Simulation summary

ReRu (R-3m) by RPBE (remark: doubtful: it includes the strain energy of another functional's geometry) → energy difference ΔE with respect to the P3m1 phase 112.2 meV per atom
In$_5$P$_3$Sb$_2$ (I$\bar{4}$m2, tetragonal) by SevenNet-0 (machine-learned potential) → atomic volume 30.3 Å^3/atom
HfS2, sheet, -1% uniaxial strain along a shortest lattice vector by RPBE → calculated smallest valence-to-conduction band gap at the same k-point 2.067 eV
In$_4$P$_2$AsSb (Pm, monoclinic), -0.75% uniaxial strain parallel to [001] by PET-OMat-S (machine-learned potential) → atomic volume 29.6 Å^3/atom
HfPtS4 (P2/m) by PBE+D3(BJ) → ΔE$_f$ -0.99 eV atom⁻¹
cubic zinc monosulfide, ε$_{biax}$ = +1% in the (001) plane by CHGNet 0.3.0 (machine-learned potential) → atomic volume 20.4 Å^3/atom [expt.: unstrained ZnS (F-43m): volume = 19.78 Å³/atom (diffraction)]
Mn$_3$RuO$_8$ (Pm, monoclinic), uniaxial [100] strain of +1.6%, laterally clamped by PBEsol (remark: not the ground state; doubtful) → calculated energy gap 0.00 eV
Mo$_4$SSe$_7$ (Pm, monoclinic) by GFN1-xTB (tight binding) (remark: doubtful: it relaxed to a cell whose proportions differ from the given one's by over 8%) → conduction-band effective mass 1.00 m_0
tetragonal zirconium oxide sulfide, ε$_{biax}$ = +2% in the (001) plane by GW (G0W0@PBE) → calculated energy gap 1.96 eV
NiTi$_3$Si$_4$ (Pm, monoclinic), +1.5% uniaxial strain parallel to [010] by r²SCAN → density of states N(E) averaged over approximately E$_F$ ± 0.2 eV 0.499 states/eV per atom
Ir$_2$TiHfSi$_4$ (Pm, monoclinic), at 3 gigapascals by r²SCAN → atomic volume 14.5 Å^3/atom
WCuBa$_2$O$_6$ (I4/mmm, tetragonal) by r²SCAN → ΔE$_f$ -2.50 eV atom⁻¹
Ni$_2$PdCo$_2$Fe$_5$ (P4/mmm, tetragonal) by EAM (force field) (remark: doubtful: it relaxed to a cell whose proportions differ from the given one's by over 8%) → elastic stiffness constant C$_{44}$ 108.4 GPa, Poisson's ratio (Voigt–Reuss–Hill average) 0.348
MoB2 (P63/mmc), +4.5% biaxial strain in the (11-20) plane by PBEsol → out-of-plane strain ε$_⊥$ for the (11$\bar{2}$0) orientation -2.140 %
Ti$_3$NbSi$_2$Ge$_2$ (Pm, monoclinic), ε$_{biax}$ = +1.5% in the (001) plane by r²SCAN+D3(BJ) → total DOS at the Fermi energy 0.581 states/eV per atom
Mn6In2CN (P4/mmm), -1.5% biaxial strain in the (001) plane by PBE → net magnetization 0.78 μ_B/atom